Computed values

- K2SnCl6 (P2_1/c), biaxial ε∥ = +2.4%, (010) plane: DFT (PBEsol) volume per atom 29 Å^3/atom; vs measured: unstrained K2SnCl6 (P4/mnc): volume 27.61 Å³/atom (diffraction)
- Co7Pd3 (P3m1), -1% uniaxial deformation along [1-100]: PET-OMat-S (machine-learned potential) strain energy 0.906 meV per atom, uniaxial stress σ (positive in tension) -2.338 GPa
- AuAlF4 (Cmmm): r2SCAN+D3(BJ) volume per atom 14 Å^3/atom
- Cr2MoO9 (Cmmm): MACE-MPA-0 (machine-learned potential) volume per atom 14 Å^3/atom